Y2HfZrO7 [Cm, no. 8] | MACE-MPA-0 (machine-learned potential) | VRH shear modulus G 28.52 GPa | Hill Young's modulus EH 78.17 GPa | Poisson's ratio from the Hill-averaged bulk and shear moduli 0.371 | polycrystalline longitudinal elastic wave velocity vl 5.246 km s⁻¹ | polycrystalline shear wave velocity 2.378 km s⁻¹ | ΘD (elastic) 312.0 K
SiGe [Pm] | DFT-r2SCAN | VRH shear modulus G 62.64 GPa | Hill Young's modulus EH 151.2 GPa | Poisson's ratio from the Hill-averaged bulk and shear moduli 0.207 | HV (empirical estimate) 9.458 GPa | polycrystalline longitudinal elastic wave velocity vl 6.588 km s⁻¹
Pt | PET-MAD-S 1.6 (machine-learned potential) | VRH shear modulus G 28.80 GPa | Hill Young's modulus EH 82.71 GPa | elastic stiffness coefficient c11 241.8 GPa | elastic stiffness coefficient c12 201.3 GPa | elastic stiffness coefficient c44 36.53 GPa | Poisson's ratio from the Hill-averaged bulk and shear moduli 0.436; vs experiment: shear modulus = 61 GPa (fcc, commercial purity), Young's modulus = 172 GPa (in tension), C11 = 347 GPa (fcc), C12 = 245.8 GPa (single crystal, 300 K, inelastic X-ray scattering), C44 = 76 GPa (fcc), Poisson's ratio = 0.38 (293 K)
Sc2CuGa8 [P4/mmm, no. 123] | PET-OMat-S (machine-learned potential) | VRH shear modulus G 30.72 GPa | Hill Young's modulus EH 80.66 GPa | elastic stiffness coefficient c11 114.5 GPa | elastic stiffness coefficient c12 38.91 GPa | elastic stiffness coefficient c13 55.33 GPa | elastic stiffness coefficient c33 120.4 GPa
PdCr2RuP4 [P-3m1] | MACE-MPA-0 (machine-learned potential) | VRH shear modulus G 54.92 GPa | Hill Young's modulus EH 148.9 GPa | elastic stiffness coefficient c11 210.3 GPa | elastic stiffness coefficient c12 151.1 GPa | elastic stiffness coefficient c13 139.2 GPa | elastic stiffness coefficient c33 278.6 GPa
Cu2InAlS4 [P-3m1] | DFT-PBE | VRH shear modulus G 18.44 GPa | Hill Young's modulus EH 50.67 GPa | elastic stiffness coefficient c11 86.06 GPa | elastic stiffness coefficient c12 35.39 GPa | elastic stiffness coefficient c13 46.03 GPa
rock-salt LaO [Fm-3m, no. 225] | PET-MAD-S 1.6 (machine-learned potential) | VRH shear modulus G 62.79 GPa | Hill Young's modulus EH 159.0 GPa | elastic stiffness coefficient c11 233.8 GPa | elastic stiffness coefficient c12 53.19 GPa | elastic stiffness coefficient c44 49.06 GPa | Poisson's ratio from the Hill-averaged bulk and shear moduli 0.266
ordered Si0.25Ge1.75Mo [Pm, no. 6] | PET-OMAD-S (machine-learned potential) | VRH shear modulus G 108.8 GPa | Hill Young's modulus EH 269.0 GPa | Poisson's ratio from the Hill-averaged bulk and shear moduli 0.236 | polycrystalline longitudinal elastic wave velocity vl 6.138 km s⁻¹ | polycrystalline shear wave velocity 3.609 km s⁻¹ | ΘD (elastic) 480.3 K
Na2MnFeF6 [C2/m, no. 12] | DFT-PBE (remark: not the ground state) | VRH shear modulus G 19.02 GPa | Hill Young's modulus EH 51.04 GPa | maximum site-projected spin moment 4.203 μB | Poisson's ratio from the Hill-averaged bulk and shear moduli 0.342 | polycrystalline longitudinal elastic wave velocity vl 4.714 km s⁻¹ | polycrystalline shear wave velocity 2.311 km s⁻¹
CsPbI3 [Pm-3m, no. 221], using the CsPbBr3 cell parameters | PET-OMAD-S+D3(BJ) (machine-learned potential) | VRH shear modulus G 14.20 GPa | Hill Young's modulus EH 38.22 GPa | elastic stiffness coefficient c11 106.2 GPa | elastic stiffness coefficient c12 8.98 GPa | elastic stiffness coefficient c44 4.11 GPa | Poisson's ratio from the Hill-averaged bulk and shear moduli 0.346
NaSnIBr2 [P4/mmm, no. 123] | PET-MAD-S 1.6 (machine-learned potential) | VRH shear modulus G 6.56 GPa | Hill Young's modulus EH 17.69 GPa | elastic stiffness coefficient c11 47.09 GPa | elastic stiffness coefficient c12 7.42 GPa | elastic stiffness coefficient c13 5.42 GPa | elastic stiffness coefficient c33 44.04 GPa
ordered In0.5Ga0.5N [R-3m, no. 166] | DFT-PBE | VRH shear modulus G 54.97 GPa | Hill Young's modulus EH 149.6 GPa | elastic stiffness coefficient c11 270.8 GPa | elastic stiffness coefficient c12 179.9 GPa | elastic stiffness coefficient c13 80.97 GPa
InYAl2N4 [P-42m, no. 111] | SevenNet-0 (machine-learned potential) | VRH shear modulus G 56.97 GPa | Hill Young's modulus EH 151.2 GPa | elastic stiffness coefficient c11 192.4 GPa | elastic stiffness coefficient c12 121.1 GPa | elastic stiffness coefficient c13 120.1 GPa | elastic stiffness coefficient c33 206.6 GPa
cubic perovskite LiSrH3 | DFT (LDA) | VRH shear modulus G 54.65 GPa | Hill Young's modulus EH 120.7 GPa | elastic stiffness coefficient c11 126.2 GPa | elastic stiffness coefficient c12 13.22 GPa | elastic stiffness coefficient c44 53.46 GPa
cubic SrZrO3 [Pm-3m] | DFT-PBE | VRH shear modulus G 89.57 GPa | Hill Young's modulus EH 225.0 GPa | elastic stiffness coefficient c11 313.1 GPa | elastic stiffness coefficient c12 74.24 GPa | elastic stiffness coefficient c44 73.77 GPa; vs experiment: SrZrO3 (perovskite, Pnma): Young's modulus = 170 GPa
Ba2CaMoO6 [Fm-3m] | DFT (LDA) | VRH shear modulus G 77.19 GPa | Hill Young's modulus EH 194.8 GPa | elastic stiffness coefficient c11 275.8 GPa | elastic stiffness coefficient c12 66.40 GPa | elastic stiffness coefficient c44 62.84 GPa
Ta5NbN6 [Cm, no. 8] | PET-OMat-S (machine-learned potential) | VRH shear modulus G 179.7 GPa | Hill Young's modulus EH 451.3 GPa | Poisson's ratio from the Hill-averaged bulk and shear moduli 0.255 | polycrystalline longitudinal elastic wave velocity vl 6.511 km s⁻¹ | polycrystalline shear wave velocity 3.732 km s⁻¹ | ΘD (elastic) 545.2 K
WZ InP | vdW-DF-C09 | VRH shear modulus G 29.47 GPa | Hill Young's modulus EH 76.67 GPa | elastic stiffness coefficient c11 107.0 GPa | elastic stiffness coefficient c12 47.98 GPa | elastic stiffness coefficient c13 35.66 GPa; vs experiment: InP (F-43m): shear modulus = 33 GPa; InP (zincblende, F-43m): Young's modulus = 92 GPa (single crystal, 300 K, any direction within (111) plane, derived from measured elastic constants, ultrasound velocity)
TaCoNiSi2 [I-4m2] | PET-OMat-S (machine-learned potential) | VRH shear modulus G 85.04 GPa | Hill Young's modulus EH 223.4 GPa | elastic stiffness coefficient c11 273.7 GPa | elastic stiffness coefficient c12 166.2 GPa | elastic stiffness coefficient c13 149.4 GPa | elastic stiffness coefficient c33 318.9 GPa
TiMoN2 [P-6m2, no. 187] | PET-OMAD-S (machine-learned potential) | VRH shear modulus G 81.39 GPa | Hill Young's modulus EH 220.5 GPa | elastic stiffness coefficient c11 349.5 GPa | elastic stiffness coefficient c12 249.5 GPa | elastic stiffness coefficient c13 127.1 GPa | elastic stiffness coefficient c33 578.7 GPa
ordered InTe0.5Se0.5 [R3m, no. 160] | PBE+D3(BJ) | VRH shear modulus G 13.49 GPa | Hill Young's modulus EH 34.39 GPa | elastic stiffness coefficient c11 56.19 GPa | elastic stiffness coefficient c12 17.83 GPa | elastic stiffness coefficient c13 14.13 GPa | elastic stiffness coefficient c33 33.22 GPa
wurtzite AgBr | DFT-PBEsol | VRH shear modulus G 3.85 GPa | Hill Young's modulus EH 11.15 GPa | elastic stiffness coefficient c11 42.83 GPa | elastic stiffness coefficient c12 35.49 GPa | elastic stiffness coefficient c13 32.73 GPa; vs experiment: AgBr (Fm-3m): Young's modulus = 24.7 GPa; AgBr (rocksalt, Fm-3m): shear modulus = 9 GPa
Fe6PtNi [P4/mmm, no. 123] | MACE-MPA-0 (machine-learned potential) | VRH shear modulus G 63.87 GPa | Hill Young's modulus EH 173.1 GPa | elastic stiffness coefficient c11 319.3 GPa | elastic stiffness coefficient c12 83.55 GPa | elastic stiffness coefficient c13 191.0 GPa | elastic stiffness coefficient c33 225.7 GPa
Al2GaBNAs3 [Amm2, no. 38] | SevenNet-0 (machine-learned potential) | VRH shear modulus G 30.63 GPa | Hill Young's modulus EH 81.01 GPa